DFT results

At the PBEsol level, Co₂AlSi (#225) ((110) biaxial strain, ε = +1.6%) shows a computed E_gap of 0.0 eV.
According to WC, TaRu₄Al₃ (#47) has an electronic density of states near the Fermi level (within about 0.2 eV) of 0.577 states/eV per atom.
At the PBEsol level, BaSi₂ (#191) (remark: without LO-TO splitting) shows a highest phonon wavenumber at q = 0 (without LO–TO splitting) of 438 cm-1. In experiments on BaSi2 (orthorhombic, Pnma), the highest zone-centre phonon is 486 cm⁻¹ (film, Raman microscopy).
At the SevenNet-l3i5 (machine-learned potential) level, Mo₃B₄ (#71) (remark: without LO-TO splitting) shows a highest phonon wavenumber at q = 0 (without LO–TO splitting) of 685 cm-1.
At the r2SCAN+SOC level, Ba₃As₂P₄N₈O₆ (#2) shows an average volume per atom of 14 Å³/atom.
According to vdW-DF-cx, Mg₂Hg₅S₇ (#160) (remark: doubtful: it includes the strain energy of another functional's geometry) has a formation enthalpy of -0.6 eV/atom.
At the HISS level, SrP₄ (#14) shows a computed E_gap of 1.1 eV.
According to PBEsol, K2CaIBr3 (Cm) (+3% uniaxial strain along [010], other dimensions held) has a strain energy E_s of 3.201 meV atom⁻¹ and a longitudinal stress in uniaxial tension (+) or compression (−) of 0.980 GPa.